Calculated properties

Compound  Symmetry  Case  Theory  Remark  Result  experimental value
MgPtGa  P63/mmc  -  revTPSS  -  density of states within about 0.4 eV of the Fermi level 0.302 states/eV per atom  -
NaAgCu2Zr2S6  Amm2  1/1 SL  DFT-LDA  doubtful: it includes the strain energy of another functional's geometry  formation energy -1.17 eV/atom  -
BaSrCaIn2Sb4  Cm  1/1 SL  rMS-RPBEl  -  density of states within about 0.4 eV of the Fermi level 0.219 states/eV per atom  -
Hf2ZrTiC2Si2  P1  2/2 SL  DFT (r2SCAN)  -  density of states within about 0.4 eV of the Fermi level 0.345 states/eV per atom  -
SrSnN2  I-42d  -  hybrid DFT (HSE06)  -  mean electron effective mass 0.25 m_e  -
Li4ReWS6  R-3  1/1 SL  DFT (PBEsol)  -  density of states within about 0.4 eV of the Fermi level 0.480 states/eV per atom  -
BaPbZn2Sb2F2  P4mm  1/1 SL  DFT (r2SCAN)  -  formation energy -1.48 eV/atom  -
PdPtAuZn  P4/mmm  1/1 SL  r2SCAN+rVV10  -  calculated band gap 0.00 eV  -
rhombohedral Bi  -  -  DFT (PBEsol)  -  volume 34.4 Å³/atom  volume = 35.39 Å³/atom (diffraction)
NaLiPbGeCl6  R3  -  DFT (r2SCAN)  -  formation energy -1.48 eV/atom  -
ZnCdSe2  R3m  1 + 1 superlattice  DFT (PBEsol)  -  density 5.523 g/cm³; mean distance to the nearest neighbour 2.491 Å; lattice constant a 4.135 Å; lattice constant c 20.46 Å; mean distance from Zn to its 4 nearest neighbours 2.481 Å; mean distance from Cd to its 4 nearest neighbours 2.605 Å  -
SnSi2Ge2C  Pm  1/1 SL  DFT (PBEsol)  doubtful: differences from other cells or methods may come from unequal k-meshes, smearings or other settings  density of states within about 0.4 eV of the Fermi level 0.153 states/eV per atom  -